{"formula": "Si2CN4", "sg": "Aea2, #41", "xc": "B3PW91", "computed largest energy gap near the Fermi level [eV]": 6.171, "computed energy of the lowest unoccupied state relative to the highest occupied state [eV]": 6.171}
{"formula": "Sc4Cu4Hf4AsS15", "sg": "Pm, #6", "xc": "HSE06", "computed largest energy gap near the Fermi level [eV]": 0.490, "computed energy of the lowest unoccupied state relative to the highest occupied state [eV]": 0.000}
{"formula": "Ag3Ga2AlSe6", "sg": "I-4, #82", "xc": "SCAN+rVV10", "computed largest energy gap near the Fermi level [eV]": 0.974, "computed energy of the lowest unoccupied state relative to the highest occupied state [eV]": 0.974}
{"formula": "Al2Si2O7", "sg": "P21/c", "case": "neutral Si-on-Al antisite, 44-atom cell", "xc": "r2SCANh", "computed largest energy gap near the Fermi level [eV]": 3.010, "computed energy of the lowest unoccupied state relative to the highest occupied state [eV]": 2.540, "cell spin magnetic moment [μ_B]": 1, "largest on-site spin moment [μ_B]": 0.189}
{"formula": "Sr3CaO4", "sg": "Pm-3m, #221", "case": "substitutional sulfur on the oxygen site (next to 6 Sr), 1 in 16", "xc": "DD-PBE0", "computed largest energy gap near the Fermi level [eV]": 5.555, "computed energy of the lowest unoccupied state relative to the highest occupied state [eV]": 5.555}
{"formula": "PbCdSn2Te4", "sg": "P-1, #2", "xc": "HSE06", "remark": "doubtful: the cell's symmetry or starting geometry may have kept it from a lower structure", "computed largest energy gap near the Fermi level [eV]": 0.322, "computed energy of the lowest unoccupied state relative to the highest occupied state [eV]": 0.322}
{"formula": "MgB4", "sg": "Pnma, #62", "case": "substitutional germanium on the boron site (5-fold site), 1 in 32", "xc": "r2SCAN+D3(BJ)-ATM", "computed largest energy gap near the Fermi level [eV]": 0.291, "computed energy of the lowest unoccupied state relative to the highest occupied state [eV]": 0.000}
{"formula": "Si11C", "sg": "Pmm2, #25", "xc": "HSE06", "computed largest energy gap near the Fermi level [eV]": 0.279, "computed energy of the lowest unoccupied state relative to the highest occupied state [eV]": 0.279}
{"formula": "CaGe2O5", "sg": "Pbam", "case": "Cr substituting for Ge (6-fold site), 1 in 8", "xc": "HSE06", "computed largest energy gap near the Fermi level [eV]": 2.578, "computed energy of the lowest unoccupied state relative to the highest occupied state [eV]": 2.578, "cell spin magnetic moment [μ_B]": 2, "largest on-site spin moment [μ_B]": 1.791}
{"formula": "BaPbZr2O6", "sg": "Cm, #8", "case": "substitutional nitrogen on the oxygen site (site 2 of 4), 1 in 24", "xc": "HSE06", "computed largest energy gap near the Fermi level [eV]": 2.314, "computed energy of the lowest unoccupied state relative to the highest occupied state [eV]": 1.843, "cell spin magnetic moment [μ_B]": 1, "largest on-site spin moment [μ_B]": 0.717}
{"formula": "rhombohedral Al4C3", "sg": "R-3m", "case": "Ag substituting for Al (site 1 of 2), 1 in 16", "measured": "undoped Al4C3 (R-3m): band gap = 2.3 eV (single crystal, optical absorption)", "xc": "r2SCANh", "remark": "doubtful", "computed largest energy gap near the Fermi level [eV]": 0.577, "cell spin magnetic moment [μ_B]": 0.500, "largest on-site spin moment [μ_B]": 0.085}
{"formula": "BaCeN2", "sg": "P6_3/mmc, #194", "case": "neutral copper interstitial, 32-atom cell", "xc": "HSE06", "computed largest energy gap near the Fermi level [eV]": 1.574, "computed energy of the lowest unoccupied state relative to the highest occupied state [eV]": 0.000}
{"formula": "K2TlGaF6", "sg": "R-3, #148", "xc": "B1WC", "computed largest energy gap near the Fermi level [eV]": 6.093, "computed energy of the lowest unoccupied state relative to the highest occupied state [eV]": 6.093}
{"formula": "scheelite-type BaMoO4", "sg": "I4_1/a, #88", "case": "substitutional cobalt on the molybdenum site, 1 in 4", "measured": "undoped BaMoO4 (scheelite, I41/a): optical gap = 4.47 eV (powder, ball-milled 30 min at 850 rpm, crystallite size 27 nm, UV-Vis absorption)", "xc": "WC", "remark": "doubtful", "computed largest energy gap near the Fermi level [eV]": 1.142}
{"formula": "Ra2ScSbO6", "sg": "Fm-3m, #225", "case": "substitutional hafnium on the scandium site, 1 in 4", "xc": "r2SCAN", "computed largest energy gap near the Fermi level [eV]": 3.367, "computed energy of the lowest unoccupied state relative to the highest occupied state [eV]": 0.000}
{"formula": "Mg5NiO6", "sg": "C2/m, #12", "xc": "DD-r2SCANH", "computed largest energy gap near the Fermi level [eV]": 7.064, "computed energy of the lowest unoccupied state relative to the highest occupied state [eV]": 7.064, "largest on-site spin moment [μ_B]": 1.748}
{"formula": "Ge3Si5", "sg": "P-4m2", "case": "Sn substituting for Si (next to 2 Ge and 2 Si), 1 in 20", "xc": "TASK", "computed largest energy gap near the Fermi level [eV]": 0.909, "computed energy of the lowest unoccupied state relative to the highest occupied state [eV]": 0.909}
{"formula": "antiperovskite Sr3GeO", "sg": "Pnma, #62", "case": "substitutional sulfur on the oxygen site, 1 in 8", "xc": "PBEsol0", "computed largest energy gap near the Fermi level [eV]": 1.760, "computed energy of the lowest unoccupied state relative to the highest occupied state [eV]": 1.760}
{"formula": "BaB2SnO6", "sg": "R-3, #148", "xc": "HSE06", "computed largest energy gap near the Fermi level [eV]": 5.711, "computed energy of the lowest unoccupied state relative to the highest occupied state [eV]": 5.711}
{"formula": "InAl4P4As", "sg": "R3m, #160", "case": "neutral antisite indium on the aluminum sublattice (site 2 of 4), 40-atom cell", "xc": "HISS", "computed largest energy gap near the Fermi level [eV]": 2.195, "computed energy of the lowest unoccupied state relative to the highest occupied state [eV]": 2.195}
{"formula": "hexagonal ZnSe", "measured": "band gap = 2.8 eV (wurtzite, 0 K, direct)", "xc": "DD-r2SCANH", "computed largest energy gap near the Fermi level [eV]": 2.890, "computed energy of the lowest unoccupied state relative to the highest occupied state [eV]": 2.890}
{"formula": "Ga2Ge2O7", "sg": "P2_1/c, #14", "xc": "DD-RSH-CAM", "computed largest energy gap near the Fermi level [eV]": 6.587, "computed energy of the lowest unoccupied state relative to the highest occupied state [eV]": 6.587}
{"formula": "ScIn2AlN4", "sg": "Amm2", "case": "Ti substituting for Sc, 1 in 4", "xc": "HSE06", "computed largest energy gap near the Fermi level [eV]": 2.224, "computed energy of the lowest unoccupied state relative to the highest occupied state [eV]": 0.000}
{"formula": "InHS", "sg": "P-1, #2", "case": "substitutional chlorine on the sulfur site, 1 in 8", "xc": "r2SCAN+D3(BJ)", "computed largest energy gap near the Fermi level [eV]": 1.484, "computed energy of the lowest unoccupied state relative to the highest occupied state [eV]": 0.000}